DFT results

crystal, space group, case, theory, bulk elastic modulus [GPa], observed
AlB4P3As2, R3m, -, PET-MAD-S 1.6 (machine-learned potential), 122, -
Ga4PAsBiSb, Pm, -, PET-MAD-S 1.6+D3(BJ) (machine-learned potential), 57, -
GaAl2Bi3, P3m1, on the lattice of GaAl2Sb3, DFT-PBEsol, 64, -
NbSi2, P6/mmm, -, DFT-PBEsol, 167, "NbSi2 (P6222): bulk modulus 191.5 GPa (single crystal, resonant ultrasound spectroscopy)"
ZrVFe2Ir2Ga2, P-4m2, -, MACE-MPA-0 (machine-learned potential), 178, -
ZrCoNiCu, Pmmm, -, DFT-PBEsol, 183, -
Co2PtPd, Pmmm, -, PET-OMat-S (machine-learned potential), 149, -
Ge4SSe3, P4/mmm, -, PET-OMAD-S (machine-learned potential), 64, -
Ba2AuO2F, R-3m, -, SevenNet-0 (machine-learned potential), 47, -
Ni7Pd2, P-62m, -, DFT-PBEsol, 210, -
V3Ga3Al2, Pmmm, -, DFT-PBEsol, 142, -
ZrCo3Ge2Si2, Pm, -, MACE-MPA-0 (machine-learned potential), 134, -
Y4Ag3Hg, P4/mmm, -, PET-MAD-S 1.6 (machine-learned potential), 65, -
Co2AlIn, P-3m1, -, MACE-MPA-0 (machine-learned potential), 150, -
HoInSe2, R-3m, -, PET-OMat-S (machine-learned potential), 38, -
vacancy-ordered double perovskite Rb2PdBr6, Fm-3m, -, BEEF-vdW, 11, -
Ti3NbNi2, P4/mmm, -, PET-OMat-S (machine-learned potential), 141, -
CsIBr, C2/m, "C2/m-ordered, unlike-pair fraction 100%", MACE-MPA-0 (machine-learned potential), 7, -
Ti3GaC, Pm-3m, -, DFT-PBEsol, 166, -
Ti3SiB, Cmcm, -, DFT-PBEsol, 144, -
Sr2ZrPd3Sb4, P-4m2, -, MACE-MPA-0 (machine-learned potential), 69, -
Cs2AgRhF6, Fm-3m, -, PET-MAD-S 1.6 (machine-learned potential), 53, -
CoRuAs, F-43m, -, PET-OMat-S (machine-learned potential), 194, -
AuCuSb, P213, -, PET-MAD-S 1.6 (machine-learned potential), 100, -